| compound | symmetry | method | shear modulus [GPa] | Young's modulus [GPa] | Poisson ratio | density [g/cm³] | hydrostatic bulk modulus [GPa] | universal anisotropy index | experimental value |
|---|---|---|---|---|---|---|---|---|---|
| ZnGeP2 | P-4m2, tetragonal | r²SCAN | 55.1 | 136 | 0.23 | 4.18 | 84.8 | 0.46 | ZnGeP2 (I-42d): bulk modulus = 79 GPa (energy-dispersive x-ray diffraction in a diamond anvil cell); ZnGeP2 (chalcopyrite, I-42d): density = 4.17 g/cm³ |